HSE06 run on Cu2CdSiSe3S (Cm) finished: calculated minimum direct band gap = 1.68 eV
HSE06 run on SrBiO3 (P21/c) finished: calculated minimum direct band gap = 2.03 eV, calculated energy gap including spin-orbit interaction = 1.06 eV
HSE06 run on MgCdSe2 (P-4m2) finished: calculated minimum direct band gap = 2.49 eV
HSE06 run on icosahedral boron arsenide (B6As) finished: calculated minimum direct band gap = 3.58 eV, calculated energy gap including spin-orbit interaction = 3.40 eV; vs lab value: band gap = 3.47 eV (0 K, photoluminescence at 8-294 K); B6As (R-3m): smallest direct gap = 3.46 eV (film, room-temperature spectroscopic ellipsometry)